According to an independent-particle absorption spectrum (r2SCAN+rVV10, shifted to G0W0's gap), MgZn3Se4 (I-42m) has a calculated optical absorption edge minus bandgap of 0.02 eV. At the DFT (r2SCAN) level, Zr4AlN2 (Cmcm) shows a volume per atom of 16.4 A^3/atom. According to DFT (r2SCAN), rock-salt TaC (Fm$\bar{3}$m) (wavelength: 633, thickness: 10) has a smallest principal value of ħω_p of 8.44 eV, a ratio of the second-largest to the largest principal plasma energy of 1, an optical reflectivity at a wavelength of 633 nm of 68 %, a plasmonic figure of merit −ε′/ε″ at 633 nm of 1.04, a perceptual lightness L* of 82 and an a* (+ red, − green) of -2. In experiments on AgAlTe2 (I-42d), the volume is 29.31 Å³/atom (diffraction). According to r2SCAN+rVV10, at 300 K with vibrations, AgAlTe2 (I-42d) has a vibrationally corrected r²SCAN volume at 300 K of 30.46 A^3/atom. According to r2SCAN, with independent particles, Sc$_3$Se$_4$ (Cmmm) has a film extinction coefficient at 365 nm of 1.20 and a Re(ñ) of the film at 365 nm of 2.62. According to hybrid DFT (HSE06), ZnGaAsS (R3m) has an aa component of the lattice thermal conductivity tensor at 300 K (phonon Boltzmann equation, DFT-HSE06) of 20.15 W m-1 K-1, a phononic thermal conductivity κ$_{ph}$ parallel to the crystallographic b axis at 300 K from the BTE at the HSE06 level of 20.15 W m-1 K-1, a lattice thermal conductivity along the c axis at 300 K (BTE, HSE06) of 19.64 W m-1 K-1, a phonon mean-free-path at a normalised accumulated thermal conductivity of 0.5 at 300 K (Peierls–Boltzmann equation, HSE06) of 200.5 nm, a directionally averaged lattice thermal conductivity κ$_L$ of the isotopically pure crystal at 300 K from the HSE06 phonon BTE of 20.53 W m-1 K-1 and a four-phonon scattering fraction for heat-carrying phonons at 300 K (BTE, HSE06) of 9.6 %. According to DFT (r2SCAN), BaAg$_2$Zn$_3$(110) (Cmcm) has a surface energy of 0.72 J m⁻². According to hybrid DFT (HSE06), InGeS (R-3m) has a calculated E$_{gap}$ of 1.05 eV.